Simulation summary

* lead tetrabromide [No. 215]: HSE06@PBE calculated lowest direct band-gap energy E_dir 1.478 eV
* CaZrAs₂Si₂ [No. 44]: PET-OMat-S (machine-learned potential) (remark: without LO-TO splitting) highest Γ-point phonon frequency 325 cm⁻¹
* Zr₅CP₄ [No. 166], at 6 gigapascals: DFT (PBEsol) electronic density of states near the Fermi level (within about 0.2 eV) 0.374 states/eV per atom
* ZrSSe [No. 156], cell parameters taken from SnSSe: PBE+D3(BJ) polycrystalline shear modulus in the Voigt-Reuss-Hill approximation 21.40 GPa, Hill-averaged Young's modulus 52.94 GPa, elastic stiffness coefficient c11 111.9 GPa, elastic stiffness coefficient c12 20.79 GPa, elastic stiffness coefficient c13 9.73 GPa
* tungsten ditelluride, 2D sheet: MS2 E_vac − E_VBM 4.8 eV
* Sn [Pm-3m]: r2SCAN meta-GGA cell volume per atom 29 Å3/atom; vs lab value: Sn (I41/amd): volume 27.05 Å³/atom (diffraction)
* CuAl5 [Pmmn], at 1.5 GPa: r2SCAN meta-GGA cell volume per atom 15 Å3/atom
* Na₂H₆SeSO₁₀ [No. 1]: r2SCAN meta-GGA (remark: doubtful) reciprocal of the direction-averaged inverse hole effective mass 8.162 m_e
* In₄GaAlAs₆ [No. 156], (0001) biaxial strain, ε = +0.8%: PET-OMAD-S (machine-learned potential) elastic strain energy 1.236 meV/atom, half-trace of the in-plane stress tensor (compression negative) 0.913 GPa
* CaGa5 [F-43m]: PBE+D3(BJ) N(E_F) 0.596 states/eV per atom
* zirconium dioxide [No. 137], uniaxial strain ε = -0.5% along [110]: DFT (PBE) cell volume per atom 12 Å3/atom; vs lab value: unstrained ZrO2 (P42/nmc): volume 11.16 Å³/atom (diffraction)
* InGa [No. 12]: RPBE electronic density of states near the Fermi level (within about 0.2 eV) 0.428 states/eV per atom, Fermi-surface average of v_F 13.13 10⁵ m/s, relative energy E_rel vs. the CsCl-type polymorph 4.86 meV/atom
* Pb₂ZrHfO₆ [No. 25]: vdW-DF-cx calculated lowest direct band-gap energy E_dir 2.811 eV
* fcc copper: DFT-LDA Fermi-surface average of v_F 11.11 10⁵ m/s
* BaAl₂HfO₆ [No. 155]: MACE-MPA-0+D3(BJ) (machine-learned potential) cell volume per atom 11 Å3/atom
* VTa2NbO8 [Cmmm], -2% biaxial strain in the (010) plane: CHGNet 0.3.0 (machine-learned potential) elastic strain energy 12.37 meV/atom, half-trace of the in-plane stress tensor (compression negative) -8.831 GPa